Simulation summary

[hybrid DFT (HSE06)] LaMnN3 (C2/m): calculated least direct gap = 2.20 eV, calculated band gap with spin-orbit coupling = 1.93 eV
[DD-r2SCANH with spin-orbit coupling] Sc2O2Se (P-3m1): excess of the least direct gap over the band gap by DD-r2SCANH = 0.90 eV
[r2SCAN+rVV10] double perovskite Ca3WO6: volume = 13 Å³ per atom [experimental value: volume = 12.91 Å³/atom (diffraction)]
[HSEsol] Rb2HgSnTe4 (I-42m): energy of formation = -0.7 eV per atom
[HSE06, on the structure from r2SCAN+U] CaIrO3-type Fe2O3: electronic permittivity = 7.10 [experimental value: Fe2O3 (R-3c): electronic permittivity = 7 (single crystal, in the basal plane, infrared reflectivity)]
[strained cells' stresses (r2SCAN)] 2H-CuScO2 (P63/mmc), temperature: 300, bands: hse06, carriers: holes, doping: 19: longitudinal modulus, as AMSET was given it = 215 GPa
[isotropic Eliashberg theory in r2SCAN] Ti2ZnN (Cmcm): superconducting temperature by isotropic Eliashberg theory in r2SCAN, with any correction for spin-orbit coupling = 0.9 K
[DFT (PBEsol)] Ti6N5 (C2/m), (131) surface: work function = 3.0 eV
[DFT (r2SCAN)] In7Ge2 (P-31m): density = 7.07 g/cm³, cohesive energy = 2.57 eV/atom, states at Fermi level = 0.47 per eV per atom
[hybrid DFT (HSE06)] Ho6WO12 (R-3): energy of formation = -3.5 eV per atom
[DFT (r2SCAN)] orthorhombic Sr2Ge: density = 4.07 g/cm³, energy above competing phases = -59 meV/atom, cohesive energy = 3.14 eV/atom
[DFT (r2SCAN)] Sr2Rh7P6 (P-42_1m): net moment = 0.0 μB per atom